{"compound": "scheelite-type YVO4", "space_group": "#88", "method": "DFT (PBEsol)", "volume [Å^3/atom]": 12, "experimental value": "YVO4 (I41/amd): volume 13.28 Å³/atom (diffraction)"}
{"compound": "PdF2-type NiF2", "method": "DFT (PBEsol)", "volume [Å^3/atom]": 10, "experimental value": "NiF2 (P42/mnm): volume 11.11 Å³/atom (diffraction)"}
{"compound": "GdAgO2", "space_group": "P63/mmc", "method": "SevenNet-l3i5+D3(BJ) (machine-learned potential)", "volume [Å^3/atom]": 17}
{"compound": "TaAsTe", "space_group": "P4/nmm", "method": "r2SCAN meta-GGA", "volume [Å^3/atom]": 23}
{"compound": "Ca7Bi3O2", "space_group": "I4/mmm", "system": "+0.8% biaxial strain in the (001) plane", "method": "r²SCAN+D3(BJ)", "volume [Å^3/atom]": 25}
{"compound": "Ti2Ni4CdGa", "space_group": "#123", "method": "MS1", "volume [Å^3/atom]": 13}
{"compound": "Ca2TeF2", "space_group": "#164", "system": "biaxially strained by -1% in the (11-20) plane", "method": "r2SCAN meta-GGA", "volume [Å^3/atom]": 21}
{"compound": "C3H12GaN", "space_group": "R3m", "method": "PET-MAD-S 1.6+D3(BJ) (machine-learned potential)", "volume [Å^3/atom]": 10, "experimental value": "volume 9.78 Å³/atom (150 K, diffraction)"}
{"compound": "MgTiCl6", "space_group": "#147", "method": "HSE06 hybrid DFT", "volume [Å^3/atom]": 26}
{"compound": "NbW2CoAl2", "space_group": "#51", "method": "SevenNet-0 (machine-learned potential)", "remark": "doubtful: it relaxed to a cell whose proportions differ from the given one's by over 8%", "volume [Å^3/atom]": 15}
{"compound": "Li2MgF4", "space_group": "#65", "method": "AM05", "volume [Å^3/atom]": 11}
{"compound": "SrAuAs", "space_group": "P-6m2", "system": "-1.2% biaxial strain in the (0001) plane", "method": "DFT-LDA", "volume [Å^3/atom]": 23}
{"compound": "SnReS4", "space_group": "#156", "method": "optB86b-vdW", "volume [Å^3/atom]": 20}
{"compound": "CrRh2", "space_group": "#139", "method": "r2SCAN meta-GGA", "volume [Å^3/atom]": 13}
{"compound": "ZnSiO3", "space_group": "#51", "method": "rev-vdW-DF2", "volume [Å^3/atom]": 12, "experimental value": "ZnSiO3 (C2/c): volume 11.05 Å³/atom (diffraction)"}
{"compound": "ordered In0.2Al0.8As0.2Sb0.8", "space_group": "#82", "system": "at 1 GPa", "method": "r2SCAN meta-GGA", "volume [Å^3/atom]": 29}
{"compound": "PtAuF6", "space_group": "#148", "system": "at 4 GPa", "method": "PET-OMat-S (machine-learned potential)", "volume [Å^3/atom]": 13}
{"compound": "CoAg4Cu5", "space_group": "#156", "method": "EAM (force field)", "volume [Å^3/atom]": 14}
{"compound": "Cd4SnS4Te", "space_group": "#160", "method": "rev-vdW-DF2", "volume [Å^3/atom]": 23}
{"compound": "Ba5Ga6", "space_group": "P-6m2", "method": "PET-OMat-S (machine-learned potential)", "volume [Å^3/atom]": 32}
{"compound": "ordered Hf0.25Zr0.75S0.75Se1.25", "space_group": "#8", "system": "at 2 GPa", "method": "rev-vdW-DF2", "volume [Å^3/atom]": 23}
{"compound": "Y4PdAu2Zn", "space_group": "#166", "system": "[11-20] axis strained uniaxially by +2%", "method": "r2SCAN meta-GGA", "volume [Å^3/atom]": 23}
{"compound": "MnPd5Co6", "space_group": "#65", "method": "PET-OMat-S (machine-learned potential)", "volume [Å^3/atom]": 13}
{"compound": "Pt2AgNiSi4", "space_group": "#6", "system": "biaxially strained by -1.5% in the (001) plane", "method": "r2SCAN meta-GGA", "volume [Å^3/atom]": 15}